Simulation summary

Calculations on orthorhombic Zn4Te3S [Pmc21, No. 26] with r2SCANh, of the electrons alone, at long wavelengths yield a birefringence of 0.034 and a refractive index of 2.613.
With HSEsol, of the electrons alone, at long wavelengths, we obtain for Ag2ZnSnTe2S2 [Fmm2] a birefringence of 0.114 and a refractive index of 2.865.
With r2SCAN, of the electrons alone, at long wavelengths, we obtain for triclinic Hf3ZrO8 [P-1, No. 2] a birefringence of 0.056 and a refractive index of 2.196.
Calculations on orthorhombic Li2CuTaTe2S2 [Cmm2, No. 35] with HSE06, of the electrons alone, at long wavelengths yield a birefringence of 0.289 and a refractive index of 2.050.
Calculations on monoclinic CsAgZnTiS4 [P2, No. 3] with HSEsol, of the electrons alone, at long wavelengths yield a birefringence of 0.291 and a refractive index of 1.944.
Calculations on triclinic MgMoO4 [P-1, No. 2] with r2SCAN, of the electrons alone, at long wavelengths yield a birefringence of 0.052 and a refractive index of 1.597. Measurements on MgMoO4 (C2/m) find a refractive index of 1.84 (powder, at 589 nm, greatest principal value, grain immersion in white light).
Calculations on ilmenite-type ZnSiO3 with r2SCAN, of the electrons alone, at long wavelengths yield a birefringence of 0.025 and a refractive index of 1.881. Experimentally, ZnSiO3 (amorphous) has a refractive index of 1.65 (at 589 nm).
Calculations on trigonal BaSr7Ga4Nb4O24 [P3m1, No. 156] with PBE0, of the electrons alone, at long wavelengths yield a birefringence of 0.026 and a refractive index of 2.017.
Calculations on triclinic La8LuSc5Al2O24 [P-1, No. 2] with r2SCAN, of the electrons alone, at long wavelengths yield a birefringence of 0.041 and a refractive index of 2.132.
With r2SCANh, of the electrons alone, at long wavelengths, we obtain for Ti2PoO6 [P-1] a birefringence of 0.102 and a refractive index of 2.388.
With PBEsol+U, of the electrons alone, at long wavelengths, we obtain for tetragonal CrTaO4 [P-421m, No. 113] a birefringence of 0.128 and a refractive index of 2.467.
With HSE06, on the structure from r2SCAN+U, of the electrons alone, at long wavelengths, we obtain for monoclinic SrFeP2O7 [P21/c, No. 14] a birefringence of 0.010 and a refractive index of 1.649.
Calculations on tetragonal BeS2 [P-421m, No. 113] with HSE06, of the electrons alone, at long wavelengths yield a birefringence of 0.353 and a refractive index of 1.947.
Calculations on monoclinic CaCu2SnGeTe4 [Cm, No. 8] with r2SCAN, of the electrons alone, at long wavelengths yield a birefringence of 0.750 and a refractive index of 4.271.
Calculations on β-Al2TiO5 with r2SCAN, of the electrons alone, at long wavelengths yield a birefringence of 0.099 and a refractive index of 1.962. Experiment gives Al2TiO5 (Cmcm) a refractive index of 2.025 (at 589 nm, least principal value).
With r2SCANh, of the electrons alone, at long wavelengths, we obtain for orthorhombic Cs2LiTaO4 [Cmc21, No. 36] a birefringence of 0.010 and a refractive index of 1.665.